Simulation summary

We ran PBEsol on HgGaAl$_{4}$Se$_{8}$ (space group F-43m, cubic) and found that its ΔH$_{f}$ is -0.67 eV/atom.
We ran PBEsol on Mn$_{3}$Ni$_{3}$Sn$_{2}$ (space group P4mm, tetragonal) and found that its total magnetic moment per atom is 1.07 Bohr magnetons per atom. In the lab, Ni1.5Mn1.5Sn (alloy, Fm-3m) shows a saturation moment per atom of 1 μB (3 K, SQUID M(H) extrapolated from 7 T to zero field).
When Co$_{2}$PBr (space group P-6m2, hexagonal) ((0001) in-plane biaxial strain of -1.5%) is calculated with PBE, the mean Fermi velocity ⟨v$_{F}$⟩ is 2.136 10⁵ m/s, the elastic strain energy is 4.689 meV atom⁻¹ and the direction-averaged in-plane stress σ$_{ip}$ (positive for tension) is -3.497 GPa.
We ran PBEsol on a 2D sheet of NbTeSe (remark: doubtful) and found that its electron work function is 5.29 eV.